DFT results

| compound | space group | system | theory | remark | result | experimental value |
|---|---|---|---|---|---|---|
| HfZrC | C2/m | (101) surface | r2SCAN | - | electron work function 3.6 eV | - |
| ZrMoN2 | P63/mmc | - | r²SCAN+rVV10 | - | cell volume per atom 11 Å³ per atom | - |
| orthorhombic SrCaGe | Pnma | - | r2SCAN | - | r2SCAN-BTE phonon thermal conductivity at 300 K, maximised over all directions 1.89 W/mK; lattice thermal conductivity enhancement on isotopic purification at 300 K (r2SCAN) 1.7 % | - |
| Dy2Co5B4 | Fmmm | (011) surface | r2SCAN | - | γ_surf 2.4 J/m^2 | - |
| trigonal CdMn2Cl6 | P-31m | - | r²SCAN+U+rVV10 | - | formation energy per atom -1.5 eV per atom | - |
| orthorhombic LiMg3Ga3 | Cmcm | - | r2SCAN | - | G 22 GPa; Young's modulus 58 GPa | - |
| rhombohedral InGeTe | R-3m | - | HSEsol | without spin-orbit coupling | calculated VBM–CBM gap 0.1 eV | - |
| rhombohedral Sr2Zr7O16 | R-3 | temperature: 300 | Boltzmann equation in r²SCAN | - | orientation-averaged phonon thermal conductivity at 300 K from r²SCAN Boltzmann transport calculations 6.01 W/mK; lattice thermal conductivity along the least conductive direction at 300 K (r2SCAN) 5.70 W/mK; highest-to-lowest directional ratio of lattice thermal conductivity κl at 300 K obtained by solving the BTE with r2SCAN force constants 1.18; mean ratio of phonon line width to phonon frequency at 300 K (DFT-BTE, r2SCAN) 2.30 %; proportion of κL due to wave-like phonon tunnelling at 300 K (Boltzmann equation, r2SCAN) 12.00 % | - |
| rhombohedral ScTiN2 | R-3m | (10-14) surface | PBEsol | - | γ_surf 1.4 J/m^2 | - |
| tetragonal AgHg2GaTe4 | I-42m | temperature: 300, mass of: Hg, mass: 107.9 | Boltzmann equation in the hybrid HSE06, with Hg's mass set to 107.9 | - | κC/(κP + κC) at T = 300 K (phonon BTE, HSE06, mass substitution on one element) 6.62 %; four-phonon scattering fraction for heat-carrying phonons at 300 K (BTE, HSE06, one element's mass changed) 30.5 %; phonon mean free path at 50% cumulative lattice thermal conductivity at 300 K (BTE, HSE06, one element's mass changed) 66.3 nm; κ_lat(300 K) along the a axis from the BTE with HSE06 force constants and mass substitution on one element 1.49 W/mK; κL along b at 300 K (BTE, HSE06, one element's mass modified) 1.49 W/mK; κph parallel to c at 300 K from the Peierls–Boltzmann equation at the HSE06 level, with one element assigned a different mass 1.38 W/mK | - |
| rhombohedral Ga3S | R-3m | (10-14) surface | r²SCAN+rVV10 | - | γ_surf 0.6 J/m^2 | - |
| hexagonal ScGaO3 | P6_3/mmc | - | HSE06, on the structure from r²SCAN | - | HSE06 electronic dielectric constant 3.83 | - |
| InAl2N3 | Cmc21 | - | GLLB-SC | - | electronic band gap (DFT, GLLB-SC) 3.82 eV | - |
| LiCuF2 | R-3m | (01-12) surface | r2SCAN | - | γ_surf 0.3 J/m^2 | - |
| tetragonal AgCuCdSiS4 | I-4 | - | AMSET without the carriers' screening of phonons (r²SCAN's bands fitted to HSE06's, with spin-orbit coupling) | - | POP share of the total hole scattering rate at 300 K (pure crystal) 93 %; AMSET peak σS² along the most favorable axis divided by σS² along the least favorable axis at equal p-type doping and 300 K 2.6; p-type PF_max (AMSET, best axis, 300 K) 12.0 μW/(cm K²); AMSET electrical conductivity at 300 K for a hole concentration of 10¹⁹ cm⁻³ 18 S/cm; μp from AMSET at 300 K and 10¹⁹ holes/cm³ 11 cm² V⁻¹ s⁻¹ | - |
| L10 FePd | P4/mmm | - | r²SCAN+DMFT at 600 K with a fixed double counting, paramagnetic, from the conductivity under 0.5 eV | - | plasma energy ħω_p from σ1(ω) below 0.5 eV in dynamical mean-field theory 4.60 eV | - |
| trigonal Hf2TaMn3 | P-3m1 | - | r2SCAN | - | cell volume per atom 15 Å³ per atom | - |
| MgZnO2 | P3m1 | - | AMSET without the carriers' screening of phonons (r²SCAN's bands fitted to HSE06's, with spin-orbit coupling) | - | Fröhlich scattering fraction for electrons in the impurity-free crystal at 900 K 89 %; thermoelectric power factor (PF) anisotropy ratio, best/worst axis, with electron doping optimised for the best axis (AMSET, T = 900 K) 1.0; n-type PF_max at 900 K (AMSET, best axis) 2.8 μW/(cm K²); n-type electrical conductivity from AMSET at a carrier density of 10¹⁹ cm⁻³ and T = 900 K 24 S/cm; AMSET carrier mobility at an n-type doping level of 10¹⁹ cm⁻³ and T = 900 K 15 cm² V⁻¹ s⁻¹ | - |
| LaAl3(BO3)4 | R32 | - | r²SCAN+U | - | lattice thermal conductivity along the a axis at 600 K from the Boltzmann transport equation with r2SCAN+U 5.13 W/mK; lattice thermal conductivity along the b axis at 600 K (BTE, r2SCAN+U) 5.13 W/mK; r²SCAN+U Boltzmann transport lattice thermal conductivity κ_lat along [001] at 600 K 4.45 W/mK; lattice thermal conductivity along the most conductive direction at 600 K (BTE, r2SCAN+U) 5.13 W/mK; r2SCAN+U BTE phonon MFP at 50% thermal conductivity accumulation at 600 K 8.9 nm; orientation-averaged κph at 600 K with all elements monoisotopic (Boltzmann transport, r2SCAN with a Hubbard U correction) 4.94 W/mK | - |
| monoclinic Ag2CdSiTeSe3 | Cm | - | r²SCAN+rVV10 | - | ρ 5.64 g cm⁻³; energy above the lowest-energy combination of other phases 62 meV/atom; cohesion energy 3.23 eV per atom | - |
| orthorhombic La5Zn2O2 | Ima2 | - | r2SCAN | - | clean-limit London penetration depth (r2SCAN, with any spin-orbit correction) 134 nm; coherence length ξ of the defect-free superconductor from r2SCAN, with any correction for spin-orbit interaction 315 nm; electron–phonon coupling constant times mean square phonon energy (r2SCAN, including any spin–orbit correction) 86 meV²; Allen–Dynes logarithmic average frequency 8.2 meV | - |
| LaAuCd | P-62m | - | PBEsol | - | cell volume per atom 24 Å³ per atom | volume = 24.74 Å³/atom (diffraction) |
| cubic AcAs | Fm-3m | (100) surface | r2SCAN | - | γ_surf 0.6 J/m^2 | - |
| tetragonal CuMgAuSiTe4 | I-4 | (103) surface | r²SCAN+rVV10 | may be polar | γ_surf 0.4 J/m^2 | - |
| C14 TaCo2 | P6_3/mmc | - | r2SCAN | the magnetic order is undecided | magnetic moment 1.1 μ_B/atom | - |
| cubic ordered GaSb0.25As0.75 | P-43m | - | HSE06 | - | calculated VBM–CBM gap 0.8 eV | GaSb0.25As0.75 (alloy, F-43m): band gap = 1.08 eV (film, 300 K, photoemission) |
| monoclinic SrPbO2 | P2_1/c | - | HSE06 | - | calculated VBM–CBM gap 3.0 eV | - |
| orthorhombic Sn2Se3 | Pnma | temperature: 300, bands: hse06, carriers: electrons, doping: 19 | r²SCAN's bands fitted to HSE06's (with spin-orbit coupling) | - | band gap used in the calculation (HSE06 with spin-orbit coupling) 0.46 eV | - |
| ilmenite-type CuVO3 | R-3 | temperature: 900, bands: hse06, carriers: holes, doping: 19 | AMSET without the carriers' screening of phonons (r²SCAN's bands fitted to HSE06's, with spin-orbit coupling) | - | p-type carrier mobility at 900 K computed with AMSET 0.0 cm² V⁻¹ s⁻¹; second-best-axis μp at 900 K computed with AMSET 0.0 cm² V⁻¹ s⁻¹; POP share of the total hole scattering rate at 900 K (pure crystal) 79 %; Fröhlich scattering rate for holes in the pristine material at 900 K 485.0 per ps; μp from AMSET at 900 K and 10¹⁹ holes/cm³ 0.0 cm² V⁻¹ s⁻¹; AMSET electrical conductivity at 900 K for a hole concentration of 10¹⁹ cm⁻³ 1 S/cm | - |
| trigonal Ba3ZnNb2O9 | P-3m1 | - | MPB, on r²SCAN with the gap of HSE06 | - | minimum pitch between two waveguides at 450 nm 669 nm | - |
| trigonal Rb3LaSb2O6 | P-3m1 | - | r²SCAN+rVV10 | - | magnetic moment 0.0 μ_B/atom | - |
| orthorhombic LaAl | Cmcm | - | r²SCAN+rVV10 | - | magnetic moment 0.0 μ_B/atom | - |